First-principles data

- gallium arsenide GaAs (space group P63/mmc): PBE cell volume per atom 20.0 Å3/atom; vs experimental value: GaAs (F-43m): volume = 22.59 Å³/atom (diffraction)
- trigonal Se: PBE+D3 cell volume per atom 25.9 Å3/atom; vs experimental value: volume = 27.10 Å³/atom (diffraction)
- wurtzite InAs (space group P63mc): SCAN cell volume per atom 28.2 Å3/atom; vs experimental value: InAs (F-43m): volume = 27.79 Å³/atom (diffraction)
- magnesium zinc oxide MgZn3O4 (space group Cm), +4.5% biaxial strain in the (001) plane: CHGNet 0.3.0+D3(BJ) (machine-learned potential) cell volume per atom 12.4 Å3/atom
- SiO2 (space group Cc): PBEsol cell volume per atom 15.5 Å3/atom; vs experimental value: volume = 14.65 Å³/atom (diffraction)
- SbVNbO6 (space group P-1): PBE+U cell volume per atom 12.8 Å3/atom
- Sb2Te3 (space group R-3m), at 4 GPa: PET-MAD-S 1.6+D3(BJ) (machine-learned potential) cell volume per atom 29.6 Å3/atom; vs experimental value: Sb2Te3 (R-3m) at ambient pressure: volume = 31.24 Å³/atom (diffraction)
- potassium magnesium hydride K2MgH4 (space group I4/mmm), +1.2% biaxial strain in the (001) plane: PBEsol cell volume per atom 15.5 Å3/atom; vs experimental value: unstrained K2MgH4 (I4/mmm): volume = 15.82 Å³/atom (diffraction)
- barium lead tin selenide Ba2PbSnSe6 (space group P4/mmm): PBEsol cell volume per atom 30.6 Å3/atom
- Sr2TiSnO6 (space group P4/m): PET-OMat-S (machine-learned potential) cell volume per atom 13.0 Å3/atom
- S (space group P3221): r²SCAN+D4 cell volume per atom 24.1 Å3/atom; vs experimental value: S (Fddd): volume = 26.15 Å³/atom (293 K, diffraction)
- zinc tin oxide ZnSn3O4 (space group P4mm): optB88-vdW cell volume per atom 18.2 Å3/atom
- Ga5Sb2As3 (space group I-4m2): PET-MAD-S 1.6 (machine-learned potential) cell volume per atom 25.2 Å3/atom
- Ga2Al2N3As (space group P3m1): SevenNet-0 (machine-learned potential) cell volume per atom 13.4 Å3/atom
- Si2Bi2O (space group I4/mmm): PBE cell volume per atom 30.7 Å3/atom
- La2C3 (space group I-43d): PBEsol cell volume per atom 16.5 Å3/atom; vs experimental value: volume = 17.14 Å³/atom (diffraction)
- fluorite-type Al2Cu, -3% biaxial strain in the (001) plane: PBEsol cell volume per atom 15.1 Å3/atom; vs experimental value: unstrained Al2Cu (I4/mcm): volume = 14.96 Å³/atom (diffraction)
- altaite (PbTe): r2SCAN cell volume per atom 34.9 Å3/atom; vs experimental value: volume = 33.36 Å³/atom (120 K, diffraction)
- VTi3Si2Ge2 (space group Pm): vdW-DF-cx cell volume per atom 15.0 Å3/atom
- bcc Pt: EAM (force field) cell volume per atom 15.1 Å3/atom; vs experimental value: Pt (Fm-3m): volume = 15.08 Å³/atom (diffraction)
- tungsten sulfide WS2 (space group P21/c), -2% uniaxial strain along [001]: PET-OMAD-S (machine-learned potential) cell volume per atom 16.5 Å3/atom; vs experimental value: unstrained WS2 (R3m): volume = 17.74 Å³/atom (diffraction)
- Ti4HfCN4 (space group R3m), +1% uniaxial strain along [11-20]: PET-MAD-S 1.6 (machine-learned potential) cell volume per atom 10.2 Å3/atom
- Cd4S2SeTe (space group Cm), -1.5% uniaxial strain along [010]: SevenNet-0 (machine-learned potential) cell volume per atom 29.4 Å3/atom
- Nb3CN2 (space group C2/m): PBE cell volume per atom 11.0 Å3/atom
- CoPtFe2 (space group Pmmm): EAM (force field) cell volume per atom 11.9 Å3/atom
- AuInSTe (space group R3m): LDA cell volume per atom 26.9 Å3/atom
- cadmium zinc tin oxide CdZnSn2O6 (space group R3), -0.5% biaxial strain in the (0001) plane: PBEsol cell volume per atom 12.1 Å3/atom
- trigonal PtBi2 (space group P31m): PBEsol cell volume per atom 25.6 Å3/atom; vs experimental value: PtBi2 (Pa-3): volume = 25.09 Å³/atom (diffraction)
- Pb2Sn4Se3Te3 (space group P2/m), -3.6% biaxial strain in the (001) plane: PBEsol cell volume per atom 28.4 Å3/atom
- Rh (space group Fd-3m): PET-OMat-S (machine-learned potential) cell volume per atom 15.0 Å3/atom; vs experimental value: Rh (Fm-3m): volume = 13.75 Å³/atom (diffraction)
- In2NAs (space group R3m), -1% uniaxial strain along [0001]: PBEsol cell volume per atom 21.2 Å3/atom
- YScGa2O6 (space group P-3m1): PBEsol cell volume per atom 11.6 Å3/atom